[EAM (force field)] CoAu2Cu in C2/m, at 12 GPa: volume = 13.4 Å³/atom
[GLLB-SC] ordered Ge1.5Si1.5N4 in C2 (remark: doubtful): hole mass (harmonic mean over directions) = 1.696 m_e
[PBE] VNbO4 in P-421m, antiferromagnetic order between adjacent (100) planes: density = 5.165 g/cm³, mean distance to the nearest neighbour = 1.976 Å
[PET-OMAD-S (machine-learned potential)] Sn2SSe in R-3m: volume = 24.9 Å³/atom
[PBE] La2O2Te in I4/mmm: energy of formation = -3.04 eV/atom
[HSEsol] wurtzite ZnO in P63mc, -1.2% uniaxial strain along [0001]: calculated smallest direct gap = 2.337 eV; vs observed: unstrained ZnO (wurtzite, P63mc): band gap 3.37 eV
[MACE-MPA-0 (machine-learned potential)] Y2ScAlO6 in P4/mmm: bulk modulus = 172 GPa
[PBE] MgZnO2 in Pmn21, -3% uniaxial strain along [010], other dimensions held: lowest optical phonon at the zone centre (negative if imaginary) = 108.0 cm⁻¹
[PET-MAD-S 1.6 (machine-learned potential)] Hf3ZrNb2N6 in P3m1, (0001) biaxial strain, ε = -3%: volume = 11.2 Å³/atom
[AM05] BaAg2ZrTe4 in Cmm2, +1% strain applied along the [010] axis: hole mass (harmonic mean over directions) = 0.578 m_e
[PBE] Cd2Sn2AsP3 in Pc: energy relative to the C2 order = 25.12 meV/atom
[MACE-MPA-0 (machine-learned potential)] YAl2N3 in Cmcm: lowest optical phonon at the zone centre (negative if imaginary) = -328.0 cm⁻¹
[r²SCAN] TaNbAsP in Cm, -2.4% uniaxial strain along [010]: longest distance from P to its first shell of neighbours = 2.575 Å, mean transverse strain = 0.832 %
[SevenNet-0 (machine-learned potential)] HfZrIr6B in P4mm: shear modulus (Hill average) = 64.65 GPa, Young's modulus (Hill average) = 179.4 GPa, elastic constant C11 = 419.3 GPa, elastic constant C12 = 172.5 GPa, elastic constant C13 = 214.1 GPa, elastic constant C33 = 355.9 GPa
[PBE] tetragonal perovskite BaTiO3, -2% strain applied along the [001] axis: volume = 13.3 Å³/atom; vs observed: unstrained BaTiO3 (P4mm): volume 12.85 Å³/atom (diffraction)
[PBEsol] AlBAs2, ultrathin sheet: mean distance to the nearest neighbour = 2.056 Å, height between the outermost atoms = 0.000 Å, lattice constant a = 3.646 Å, lattice constant b = 6.580 Å, mean distance from the As site to its first shell of neighbours = 2.008 Å
[PET-OMat-S (machine-learned potential)] zinc-blende CdS in F-43m, +1% uniaxial strain along [001]: energy relative to the unstrained cell = 0.285 meV/atom, uniaxial stress, positive in tension = 0.331 GPa
[r²SCAN] Ba4Bi3 in I-43d, (111) biaxial strain, ε = -0.75% (remark: doubtful): density of states within about 0.4 eV of the Fermi level = 0.626 states/eV per atom
[PBEsol] θ-TaN in P-6m2, at p = 9 GPa: change in volume = -2.328 %
[vdW-DF2] rock salt SnP, -4.5% strain applied along the [001] axis (remark: doubtful): energy relative to the unstrained cell = 17.72 meV/atom
[PBE] ZrSnTe4, ultrathin sheet, isotropic in-plane strain of -1% (remark: doubtful): density of states within about 0.2 eV of the Fermi level = 0.342 states/eV per atom
[PET-MAD-S 1.6+D3(BJ) (machine-learned potential)] TaNbP2 in Imm2: bulk modulus = 173 GPa
[revTPSS] Ba2ZrTiO6 in P4/mmm, +3% strain along [110], no Poisson relaxation (remark: doubtful): hole mass (harmonic mean over directions) = 1.296 m_e
[vdW-DF-cx] PdAu in R-3m, +1% biaxial strain in the (0001) plane, other dimensions held: density of states within about 0.2 eV of the Fermi level = 0.619 states/eV per atom, mean Fermi velocity = 5.178 10⁵ m/s, energy relative to the unstrained cell = 3.740 meV/atom, mean in-plane stress, positive in tension = 3.667 GPa
[PBEsol] MoAs in I41md: volume = 15.9 Å³/atom
[PBE] ScN in P63/mmc, +3.38% shear deformation between [0001] and [1-100]: mean electron mass = 0.34 m_e
[PW91] GeMgO2 in P21/m: hole mass (harmonic mean over directions) = 1.069 m_e
[PBEsol] MgZn5O6 in R3 (remark: without LO-TO splitting): top optical phonon = 536 cm-1
[r²SCAN] PbAl2HfO6 in P4/mmm (remark: doubtful): hole mass (harmonic mean over directions) = 0.483 m_e
[MACE-MPA-0 (machine-learned potential)] FeCo2Ni4Au in Pmm2, -1% biaxial strain in the (100) plane: volume = 11.9 Å³/atom
[PBEsol] Mn6ZnSnC2 in P4/mmm, +3.6% strain along [100], no Poisson relaxation: net moment = 0.89 μB/atom; vs observed: unstrained MnSn0.166667Zn0.166667C0.333333 (alloy, Pm-3m): saturation moment per atom 0.192 μB (1.8 K, isothermal magnetization M(H))
[rev-vdW-DF2] CuFeSeTe in Pmm2: energy of formation = -0.13 eV/atom